PBE+U gives Gd4Sc5Ag5Ge8 (Immm) an a-axis lattice constant of 4.177 Å, a cell length b of 10.05 Å and a lattice parameter c of 21.98 Å.

mBJ gives InGaTe2 (I222) (uniaxially strained by +2.25% along [100]) (remark: doubtful: the gap is so narrow that the bands may be crossed or inverted) a computed minimum vertical band gap of 0.379 eV.

r2SCAN gives ZrTi2VSi4 (Pmmm) (external pressure of 3 GPa) a D(E) averaged from about 0.2 eV below to about 0.2 eV above E_F of 0.529 states/eV per atom.

PBEsol predicts that TaSiCSn (Pmm2) (remark: doubtful) has a ⟨v_F⟩ of 3.823 10⁵ m/s.

PBE gives Pb3ZrTi2O9 (Pm) a computed minimum vertical band gap of 2.336 eV.

PBEsol gives SrPd2As2 (I4/mmm) a cell volume per atom of 20 A^3/atom.

r2SCAN predicts that FePb2TaO6 (Fm-3m) (remark: doubtful: it includes the strain energy of another functional's geometry) has a formation energy per atom of -2.1 eV atom⁻¹.

PBEsol predicts that GdPt4In (F-43m) (under biaxial strain of -0.75% in the (001) plane) has a magnetization M of 1.2 μ_B/atom.

rVV10 predicts that GeIn3SbS7 (P3m1) (on the lattice of GeBi3SbS7) has an average distance from each atom to its closest neighbor of 2.702 Å and an avg. NN distance at the In site (6 neighbors) of 2.778 Å.

PBEsol gives CdZn7S6Te2 (P3m1) (+0.5% biaxial strain in the (11-20) plane) a cell volume per atom of 22 A^3/atom.

PET-OMAD-S (machine-learned potential) predicts that ZrMoGeSi3 (Amm2) (uniaxially strained by -2.25% along [100]) has a cell volume per atom of 15 A^3/atom.

PET-MAD-S 1.6 (machine-learned potential) predicts that Nb2Mo2GeSi7 (P4mm) (remark: without LO-TO splitting) has a highest-frequency Γ mode without LO–TO splitting of 413 1/cm.

PBE gives molybdenum (Im-3m) a calculated density of 10.07 g/cc, an average distance from each atom to its closest neighbor of 2.740 Å, an a-axis lattice constant of 3.163 Å and an avg. NN distance at the Mo site (8 neighbors) of 2.740 Å. Experimentally, it has a density of 10.2 g/cm³ (bc cubic, 293 K) and a = 3.147 Å (powder, 298 K, X-ray diffraction).

SevenNet-l3i5 (machine-learned potential) gives Ru2IrCuAl4 (Pmmm) (under biaxial strain of +1.5% in the (100) plane) a cell volume per atom of 14 A^3/atom.

GW (G₀W₀@PBEsol) gives 1T-SnSe2 (P-3m1) (-0.75% uniaxial strain along [1-100]) a computed E_gap of 0.7 eV. Experiment gives unstrained SnSe2 (CdI2 type (C6), P-3m1) a band gap of 1.0 eV (indirect).

LDA gives rutile germanium oxide (P4_2/mnm) (uniaxially strained by +2% along [001]) a min. optical phonon freq. at Γ (imag. as negative) of 152.7 1/cm.

r2SCAN gives beta-NaS (P63/mmc) (+3% biaxial strain in the (0001) plane, other dimensions held) an average electron effective mass of 0.59 m_e.

GFN1-xTB (tight binding) predicts that Ti (P6/mmm) (at 4 GPa) has a cell volume per atom of 18 A^3/atom. Experiment gives Ti (P63/mmc) at ambient pressure a volume of 17.66 Å³/atom (diffraction).

PET-OMat-S (machine-learned potential) gives cesium tetrabromopalladate (P4/mmm) a cell volume per atom of 45 A^3/atom.

PBEsol gives theta-tantalum mononitride (under biaxial strain of -1.2% in the (0001) plane) an a-axis lattice constant of 2.889 Å, a lattice parameter c of 2.884 Å, a calculated density of 15.53 g/cc, an average distance from each atom to its closest neighbor of 2.205 Å, a shortest Ta–X distance (X in the first shell) of 2.205 Å and a longest Ta–X distance (X = first-shell neighbor) of 2.205 Å. As measured, unstrained TaN (P-6m2) has a = 2.938, c = 2.883 Å (diffraction). As measured, unstrained TaN (hexagonal, P-62m) has a density of 14.36 g/cm³ (theoretical (X-ray) density).

mBJ gives WMo3S5Se3 (Pm) ([010], [001] shear strain component = +4.5%) a computed minimum vertical band gap of 1.261 eV.

PBE gives Sr2PbTiO6 (P4/mmm) a hole effective mass (harmonic mean over directions) of 1.325 m_e.

PBE predicts that β-carborundum (under biaxial strain of +1% in the (111) plane) has a static ε_r of 10. Measurements on unstrained SiC (3C, F-43m) find a static permittivity of 9.7 (298 K).

PBEsol gives WMoN2 (Imm2) (under biaxial strain of +1.6% in the (010) plane) a cell volume per atom of 10 A^3/atom.

PBEsol gives InGa2N3 (Cm) (-3% strain along [010], no Poisson relaxation) an average distance from each atom to its closest neighbor of 1.961 Å, a shortest In–X distance (X in the first shell) of 2.103 Å and a longest In–X distance (X = first-shell neighbor) of 2.143 Å.

SevenNet-l3i5+D3(BJ) (machine-learned potential) gives HgCdS2 (P6_3mc) ([0001], [11-20] shear strain component = +1.5%) a strain energy of 0.180 meV atom⁻¹ and a shear component of the stress tensor of 0.150 GPa.

PBEsol gives a two-dimensional crystal of niobium disulphide (uniaxial ΔL/L_0 = +1.5% along the in-plane direction orthogonal to a shortest lattice vector) a D(E) averaged from about 0.2 eV below to about 0.2 eV above E_F of 0.849 states/eV per atom, a strain energy of 2.014 meV atom⁻¹ and a uniaxial stress (tension positive) of 1.390 N/m.

LDA gives tantalum(IV) telluride (R-3m) (uniaxially strained by +1.5% along [11-20]) a computed E_gap of 0.0 eV. Experimentally, unstrained TaTe2 (C2/m) has a band gap of 0 eV (metallic, no gap).

PBEsol predicts that InGa5P6 (P3m1) (remark: without LO-TO splitting) has a highest-frequency Γ mode without LO–TO splitting of 384 1/cm.

PET-OMAD-S (machine-learned potential) gives Zr2SiGe3N8 (Cm) a cell volume per atom of 11 A^3/atom.

r2SCAN gives SnGe7Si2 (R3m) (+2.25% biaxial strain in the (0001) plane) a strain energy of 11.99 meV atom⁻¹ and a mean in-plane normal stress in the tension-positive convention of 3.512 GPa.

PET-OMAD-S (machine-learned potential) gives B3AsSb2 (P3m1) a bulk modulus B_0 of 113 GPa.